Calculated properties

According to HSE06 hybrid DFT, Ti$_{2}$AuH$_{2}$ (#139) has a formation energy from the elements of -0.44 eV atom⁻¹.
According to HLE17, CZGSe (#82) has a computed bandgap energy of 0.55 eV. In the lab, it shows a band gap of 1.38 eV (powder, diffuse reflectance).
According to DFT (PBEsol), NbW (#38) (remark: doubtful) has a mean density of states in a window of roughly ±0.2 eV centred on E$_{F}$ of 0.611 states/eV per atom.
At the DFT (PBEsol) level, Ti$_{2}$CoPb (#216) shows a bulk modulus of 135 GPa.